Calculated properties

With PBEsol, we obtain for Fe2Pd6Au (space group Fmmm) (no spin) a density of states within about 0.4 eV of the Fermi level of 1.817 states/eV per atom.
With r2SCAN+D3(BJ), we obtain for In2STe2 (space group C2/m) a formation energy of -0.5 eV/atom.
With r2SCAN+D3(BJ), we obtain for Sb8Se9 (space group R-3m) (+2% biaxial strain in the (0001) plane, other dimensions held) an energy relative to the unstrained cell of 7.515 meV/atom and a mean in-plane stress, positive in tension of 2.118 GPa.
Calculations on C16H28N2O2Zn (space group C2) with DSH yield a theoretical smallest direct gap of 5.802 eV.
Calculations on CdHgZn4Te6 (space group P3m1) with Stillinger-Weber (force field) yield a shear modulus (Hill average) of 19.39 GPa, a Young's modulus (Hill average) of 51.45 GPa, an elastic constant C11 of 81.66 GPa, an elastic constant C12 of 38.42 GPa, an elastic constant C13 of 32.91 GPa and an elastic constant C33 of 74.76 GPa.
With CHGNet 0.3.0 (machine-learned potential), we obtain for Heusler LuNi2Sn an elastic constant C11 of 141.5 GPa, an elastic constant C12 of 128.7 GPa and an elastic constant C44 of -52.14 GPa.
With PBEsol, we obtain for Y5AsSe4 (space group Immm) a formation energy of -1.8 eV/atom.
Calculations on Zr4Co3NiSi4 (space group I-42m) (+1% biaxial strain in the (001) plane) with PBEsol (remark: doubtful: the smearing may have much effect on the result) yield a spin polarisation near the Fermi level of -15.77 % and a largest spin moment on one atom of 0.471 μB.
With TPSS, we obtain for Ti3FeRh2 (space group P4/mmm) (remark: doubtful: it includes the strain energy of another functional's geometry) a formation energy of -0.6 eV/atom.
With r2SCAN, we obtain for NbSb6O12 (space group R-3) a density of states within about 0.4 eV of the Fermi level of 0.307 states/eV per atom.
With r2SCAN, we obtain for a nanosheet of ordered PtS0.5Se1.5 (on the lattice of Ge2SSe3) a theoretical smallest direct gap of 1.714 eV.
Calculations on Ti4NiAg (space group P4/mmm) (-2% biaxial strain in the (110) plane) with HSE06 yield a density of states within about 0.2 eV of the Fermi level of 0.471 states/eV per atom, an energy relative to the unstrained cell of 7.324 meV/atom and a mean in-plane stress, positive in tension of -3.921 GPa.
With HISS, we obtain for Nb5Ge (space group P-62m) a theoretical band gap of 0.0 eV.
Calculations on BaAgPO4 (space group P-42c) with LDA (remark: doubtful: it includes the strain energy of another functional's geometry) yield a formation energy of -2.3 eV/atom.
Calculations on Cu2HgSiS4 (space group I-42m) (at 6 GPa) with OFR2 yield a volume of 18 Å³/atom.
With AM05, we obtain for La2YScO6 (space group P-6m2) (-3% uniaxial strain along [0001]) a volume of 19 Å³/atom.
With PBEsol, we obtain for MgLa2SiO6 (space group R-3) (-2.4% biaxial strain in the (0001) plane) a mean electron effective mass of 0.69 m_e.
With r2SCAN, we obtain for cubic TiAl3 (-1.5% biaxial strain in the (001) plane) a density of states within about 0.2 eV of the Fermi level of 0.543 states/eV per atom, a mean Fermi velocity of 5.405 10⁵ m/s, an energy relative to the unstrained cell of 5.677 meV/atom and a mean in-plane stress, positive in tension of -3.882 GPa.
With LDA, we obtain for MnAl2 (space group P4/mmm) a density of states within about 0.2 eV of the Fermi level of 0.842 states/eV per atom, a mean Fermi velocity of 2.826 10⁵ m/s, a spin polarisation near the Fermi level of 24.23 % and a largest spin moment on one atom of 0.807 μB.
With PET-OMat-S (machine-learned potential), we obtain for NbMo4Co (space group F-43m) (remark: not the ground state) a longitudinal speed of sound in a polycrystal of 5.185 km/s, a transverse speed of sound in a polycrystal of 2.159 km/s and an elastic Debye temperature of 285.7 K.
Calculations on MnPtCu2 (space group P4/mmm) (at 2.5 GPa) with HSE06 yield a volume of 13 Å³/atom.
Calculations on Cu3Ga3Se4Te2 (space group Cm) with r2SCAN+D3(BJ) yield a density of 5.477 g/cm³, a mean distance to the nearest neighbour of 2.394 Å, a lattice constant a of 16.04 Å, a lattice constant b of 3.951 Å, a lattice constant c of 10.24 Å and a β of the conventional cell of 114.9 °.
Calculations on AlInGa2PSb3 (space group P1) (P1 order with 50% unlike pairs) with LDA yield a volume of 27 Å³/atom.
Calculations on TbPtBi (space group F-43m) with PET-OMat-S (machine-learned potential) yield a formation energy of -1.0 eV/atom.
Calculations on Ca3Ti2O7 (space group Cmc21) (at 20 GPa) with PBEsol yield a theoretical band gap of 2.7 eV. Measurements on Ca3Ti2O7 (Cmc21) at ambient pressure find a band gap of 3.94 eV (single crystal, 300 K, optical absorption).
Calculations on C10H6O2 (space group P-1) with EV93 yield a theoretical smallest direct gap of 3.034 eV.
Calculations on TiCo4Cu (space group F-43m) with r2SCAN (remark: doubtful) yield a density of states within about 0.2 eV of the Fermi level of 0.959 states/eV per atom, a spin polarisation near the Fermi level of -53.02 %, a shear modulus (Hill average) of 65.50 GPa, a Young's modulus (Hill average) of 174.9 GPa, an elastic constant C11 of 240.7 GPa and an elastic constant C12 of 144.8 GPa.
Calculations on HfZr2CrC4 (space group C2/m) with HSE06 yield a net magnetic moment of 0.3 μB/atom.
With BEEF-vdW, we obtain for VMo3S7Te (space group P3m1) (on the lattice of TaMo3S7Te) a net magnetic moment of 0.1 μB/atom.
With r2SCAN+D3(BJ), we obtain for C2H9N5O7 (space group P-1) a volume of 8 Å³/atom. Measurements on C2H9N5O7 (P-1) find a volume of 8.56 Å³/atom (173 K, diffraction).
Calculations on L10 FeNi (space group P4/mmm) with r2SCAN yield a density of states within about 0.2 eV of the Fermi level of 0.602 states/eV per atom, a mean Fermi velocity of 5.211 10⁵ m/s, a spin polarisation near the Fermi level of -55.85 % and a largest spin moment on one atom of 2.899 μB. As measured, Fe0.5Ni0.5 (alloy, Fm-3m) has an ordered moment of 2.6 μB (for Fe, neutron diffraction and magnetometry).
With HSE06, we obtain for Hf2OsIn (space group P4/mmm) (remark: without LO-TO splitting) a highest zone-center phonon frequency of 164 cm-1.